DFT results

PET-OMat-S (machine-learned potential) predicts that Sc₄RuCo [I422] has a volume of 19.4 Å³/atom.
MACE-MPA-0 (machine-learned potential) predicts that NaLiCa₂Cl₆ [R3] (2 + 2 superlattice) has a volume of 25.8 Å³/atom.
PBEsol predicts that ordered NbAl₀.₅Ga₀.₅ [P2/c] (2 + 2 superlattice) has a volume of 16.4 Å³/atom.
MACE-MPA-0 (machine-learned potential) gives CuAgAl₂O₄ [R-3m] (2 + 2 superlattice) a volume of 10.9 Å³/atom.
r2SCAN gives CrWMn₂O₈ [C2/m] (2 + 2 superlattice) a volume of 13.1 Å³/atom.
PBEsol gives CdNiSn₂N₄ [P222₁] (2 + 2 superlattice) a volume of 14.1 Å³/atom.
PBEsol gives NbVMoAl [Ama2] a volume of 15.2 Å³/atom.
PBEsol+D3 gives Cd2HgSe2Te [Imm2] a volume of 28.9 Å³/atom.
PET-OMAD-S (machine-learned potential) gives MgHfZrIn [Pmma] (1 + 1 superlattice) a volume of 20.9 Å³/atom.
PBEsol gives Mo₂Fe₃Co₂Ni₃ [Pc] (2 + 2 superlattice) a volume of 11.3 Å³/atom.
PET-OMat-S (machine-learned potential) predicts that CsLaS2 [R-3m] has a volume of 33.1 Å³/atom.
r2SCAN gives BiTaO₄ [P2/c] a volume of 13.4 Å³/atom. In the lab, BiTaO4 (Pnna) shows a volume of 13.72 Å³/atom (diffraction).
PET-MAD-S 1.6 (machine-learned potential) predicts that NbW2Al [P4/mmm] has a volume of 16.0 Å³/atom.
PBEsol predicts that CdHgSeS [R-3m] (2 + 2 superlattice) has a volume of 21.3 Å³/atom.
r2SCAN predicts that Mg₂Zn₄S₄TeSe [Cm] has a volume of 22.6 Å³/atom.
PBEsol predicts that hexagonal CdTe has a volume of 34.2 Å³/atom. In the lab, CdTe (F-43m) shows a volume of 34.01 Å³/atom (diffraction).
PET-OMat-S (machine-learned potential) predicts that Ti₃TlN [Pm-3m] has a volume of 15.0 Å³/atom.
HISS gives Ag₂ScAlO₄ [P2/m] (1 + 1 superlattice) a volume of 12.3 Å³/atom.
PBEsol predicts that Au4TiCu [Amm2] (1 + 1 superlattice) has a volume of 15.9 Å³/atom.
rSCAN predicts that CuBSeS [P-4] (2 + 2 superlattice) has a volume of 15.4 Å³/atom.
PBEsol predicts that InTe [P6₃/mmc] has a volume of 29.6 Å³/atom. Measurements on InTe (Fm-3m) find a volume of 29.22 Å³/atom (diffraction).
PBEsol gives ordered Al₀.₅In₀.₅B₂ [Pmmm] (1 + 1 superlattice) a volume of 10.0 Å³/atom.
BEEF-vdW predicts that Ba₂TaNbO₆ [Pmma] (2 + 2 superlattice) has a volume of 14.1 Å³/atom.
r2SCAN gives K₂Au₄AsP [C2] (3 + 3 superlattice) a volume of 31.3 Å³/atom.
r2SCAN gives W₂IrCo [P4/mmm] a volume of 14.0 Å³/atom.
PBEsol predicts that Sc₂Ni₈ZnAu [P-4m2] (2 + 2 superlattice) has a volume of 12.5 Å³/atom.
PBEsol gives Ba₂Sr₂SeSTe₂ [Pm] (2 + 2 superlattice) a volume of 35.0 Å³/atom.
PET-OMat-S (machine-learned potential) predicts that hexagonal FeGe [P6/mmm] has a volume of 14.4 Å³/atom. When FeGe (P213) is measured, the volume is 12.89 Å³/atom (diffraction).
MACE-MPA-0 (machine-learned potential) gives La₂CoNi [P-3m1] (1 + 1 superlattice) a volume of 22.8 Å³/atom.
MACE-MPA-0 (machine-learned potential) gives Sr₂CaIn₂Sb₄ [C2/m] a volume of 32.8 Å³/atom.
PET-OMat-S (machine-learned potential) predicts that FeNiZn₄Ag₂ [P4/mmm] has a volume of 14.2 Å³/atom.
PBEsol predicts that ZrTiNi2Pd2 [Cmmm] (1 + 1 superlattice) has a volume of 14.6 Å³/atom.